Simulation summary

zincite (zinc oxide), (101̄0) surface plane, 8.4 Å film by PBE+D3(BJ)+U => ionization potential 6.2 eV [observed: ionisation energy = 8 eV ((10-10) face)]
CSi₃ in P3 by PBE => formation energy 0.2 eV/atom
ZrTaC₂ in R3̄m, titanium-on-tantalum substitution (Ti_Ta), 1 in 7 by PBEsol => substitution energy -0.3 eV
ordered In₀.₅Al₀.₅N(010) surface in Pna2₁, 13.3 Å film by PBEsol => ionization potential 5.6 eV
4H-zinc sulphide(112̄0) surface in P6₃mc, 7.7 Å film by PBE => ionization potential 6.2 eV [observed: ZnS (phase not stated): ionisation energy = 7.5 eV (photothreshold)]
ordered NiGe₀.₅Si₀.₅(010) surface in Pmc2₁, 17.2 Å film by PBE => density of states within about 0.2 eV of the Fermi level 0.440 states/eV per atom
In₃GaAs₂Sb₂ in Pm, tin-on-antimony substitution (Sn_Sb) (4-fold site), 25% Sn by PBEsol => density of states within about 0.4 eV of the Fermi level 0.386 states/eV per atom
B2 TiRu in Pm3̄m, neutral vacancy on the ruthenium sublattice (V_Ru), 32-atom cell, Ti-rich by r2SCAN (remark: doubtful: it includes the strain energy of another functional's geometry) => formation energy 1.4 eV
hexagonal diplatinum silicide(101̄0) surface, 11.2 Å film by vdW-DF2 => work function 5.1 eV [observed: Pt2Si (I4/mmm): work function = 5.6 eV]
KNO3 phase IV in Pnma, (010) surface, 7.9 Å film by MACE-MPA-0 (machine-learned potential) => surface energy 0.3 J/m2
Au₂PTe₃I₂ in Pm by PET-OMAD-S (machine-learned potential) => formation energy -0.1 eV/atom
BiSi₂TaO₈ in I4̄m2 by MACE-MPA-0 (machine-learned potential) => lowest optical phonon at the zone centre (negative if imaginary) 113.2 cm⁻¹
TiSTe, arsenic-on-tellurium substitution (As_Te) in a sheet, 1 in 12 by LDA (remark: doubtful) => work function 5.3 eV
ordered Hg₀.₄Zn₀.₆S(112̄0) surface in R3m, 7.8 Å film by PET-OMat-S (machine-learned potential) => surface energy 0.2 J/m2
CoPt in P2/m, (001) surface, 12.9 Å film by SevenNet-l3i5 (machine-learned potential) => surface energy 1.9 J/m2
ordered RuGe₀.₅Si₀.₅(100) surface in P2₁, 4.8 Å film by PBE => surface energy 1.7 J/m2
ordered PbS₀.₅Se₀.₅(110) surface in P2/m, 11.0 Å film by LDA (remark: doubtful: it includes the strain energy of another functional's geometry) => surface energy 0.7 J/m2
Hf₂ZrS₂Se₄ in Cm, ultrathin sheet, 1 layer by HSE06 => computed smallest direct gap 2.278 eV
GaAsP2 in Cm, sheet, 1 layer by PET-OMat-S+D3(BJ) (machine-learned potential) => cleavage energy 0.7 J/m2
titanium orthosilicate (TiSiO₄) in Pnc2, neutral vacancy on the titanium sublattice (V_Ti), 24-atom cell by revPBE => net spin moment of the cell 4 μB, largest spin moment on one atom 0.422 μB
Ti₃Co₂PtGeSi₂ in Amm2 by PET-OMat-S (machine-learned potential) => formation energy -0.8 eV/atom
Ag₂Ta₂S₃Te₃ in Amm2, lead-on-silver substitution (Pb_Ag), 1 in 6 by r2SCAN => density of states within about 0.4 eV of the Fermi level 0.197 states/eV per atom
nickel phosphorus trisulfide (NiPS₃) in C2/m by PBE+D3(BJ) (remark: not the ground state) => formation energy -0.3 eV/atom
HfTiO4 in I41md by SCAN => computed smallest direct gap 2.896 eV